First-principles data

Within HSEsol, Ta2O5 (space group No. 225) is found to have a calculated least direct gap of 4.77 eV, a calculated band gap with spin-orbit coupling of 4.69 eV, a density of 6.65 g/cm³ and an energy above competing phases of 19 meV/atom. Experimentally, Ta2O5 (Amm2) has a band gap of 4.0 eV (powder, diffuse reflectance). Experimentally, Ta2O5 (phase not stated) has a band gap of 4.0 eV (approximate). Experimentally, Ta2O5 (rhombic) has a density of 8.2 g/cm³.
Within r²SCAN+rVV10, a neutral selenium-site vacancy in Ca2TeSe (space group No. 227) is found to have a change of the net moment by a vacancy of 0.00 μB.
Sr2CoTaO6 (space group Fm-3m) was studied in DFT-r2SCAN, where its density equals 7.25 g/cm³ and its cohesive energy equals 6.16 eV/atom.
K2MgTe2 (space group P-4m2) was studied in r²SCAN+rVV10, where its volume equals 34.9 Å³/atom.
Within DFT-HSE06, Na2Ba3Sr3Ca2B6N12 (space group No. 166) is found to have a calculated band gap of 3.16 eV.
Within r²SCAN+U, Ca4Ni11FeO16 (space group R-3m) (remark: the magnetic order is undecided) is found to have a largest atomic moment of 3.46 μB, a magnetisation of 0.21 T and a lead of parallel spins over the best other order of -61 meV per magnetic atom.
Within DFT-HSE06, Al4Mo2O9 (space group P-3c1) is found to have a calculated least direct gap of 3.15 eV and a density of 5.27 g/cm³.
NpOTe (space group No. 129) was studied in DFT-r2SCAN, where its bulk modulus equals 33 GPa.
Within G0W0 with spin-orbit coupling, beta-SeO2 (space group Pmc21) is found to have a calculated band gap of 5.91 eV.
Fe3InTe3 (space group No. 11) was studied in DFT-r2SCAN (remark: the magnetic order is undecided), where its magnetic moment equals 1.29 μB/atom.
MnCu3As2 (space group No. 129) was studied in DFT-r2SCAN, where its density equals 7.55 g/cm³, its cohesive energy equals 3.56 eV/atom and its states at Fermi level equals 0.235 per eV per atom.
Ru2TiSi (space group No. 225) was studied in r²SCANh, where its formation energy equals -1.11 eV/atom.
Cs2PbHf2O6 (space group No. 139) was studied in DFT-r2SCAN, where its density equals 7.56 g/cm³, its energy above competing phases equals 75 meV/atom and its cohesive energy equals 5.75 eV/atom.
Within DFT-r2SCAN, Mn2Co4AlSb (space group No. 141) is found to have a density of 8.34 g/cm³, an energy above competing phases of -15 meV/atom, a cohesive energy of 4.22 eV/atom and a states at Fermi level of 0.30 per eV per atom.
Within DFT-r2SCAN, Cr3RuO6 (space group No. 5) is found to have a volume of 9.8 Å³/atom.
Within r²SCAN+rVV10, Sn3Se4S (space group C2/m) is found to have a magnetic moment of 0.00 μB/atom.
Within r²SCAN+rVV10, Ge4TeSe3 (space group No. 31) is found to have a volume of 24.2 Å³/atom.
CsLaZnTe3 (space group No. 63) was studied in DFT-HSE06, where its calculated least direct gap equals 2.32 eV. Experimentally, CsLaZnTe3 (Cmcm) has a band gap of 2.12 eV (orthorhombic, approximate).
Within r²SCAN, over all directions, Sr4Sm4Ga3AlO16 (space group No. 2) is found to have an electron effective mass of 0.69 m_e.
NaTi2SnB3 (space group No. 164) was studied in DFT-r2SCAN, where its magnetic moment equals 0.00 μB/atom.
The (011) face of Ta35WN18 (space group No. 1) was studied in DFT-r2SCAN, where its surface energy equals 2.78 J/m2.
Sr5Ge2Te2 (space group Cmce) was studied in r²SCAN+rVV10, where its volume equals 32.6 Å³/atom.
MgBe2Te3 (space group No. 36) was studied in r²SCAN+rVV10, where its shear modulus equals 27 GPa and its Young's modulus equals 69 GPa.
Within DFT-r2SCAN, Zr10Rh9Bi10 (space group No. 21) is found to have a magnetic moment of 0.00 μB/atom.
Mg4AlTi7O16 (space group No. 2) was studied in r²SCAN+U, where its bulk modulus equals 167 GPa.
PbBi2Te7 (space group No. 164) was studied in DFT-HSE06, where its calculated least direct gap equals 0.83 eV.
Within DFT-PBEsol, the (31-42) surface of TiNi3Zn4 (space group R-3m) (no spin) is found to have a surface energy of 1.55 J/m2.
Within DFT-HSE06, CsCuHfSe3 (space group No. 63) is found to have a calculated band gap of 1.17 eV. Measurements on it find a band gap of 1.2 eV (powder, diffuse reflectance).
NdAgTe2 (space group No. 113) was studied in DFT-HSE06 (remark: 4f levels left out), where its calculated least direct gap equals 1.49 eV and its calculated band gap with spin-orbit coupling equals 1.39 eV.
Within DFT-r2SCAN, the (001) face of IrPt2Al2 (space group No. 139) (slab: large) is found to have an adsorption energy of F by r2SCAN of 0.27 eV.
Within DFT-r2SCAN, the (111) face of LiCu6O8 (space group No. 225) (slab: large) is found to have an adsorption energy of F by r2SCAN of 0.29 eV.
The (010) face of M'-YTaO4 was studied in RPBE, where its adsorption energy of H by RPBE equals 1.70 eV.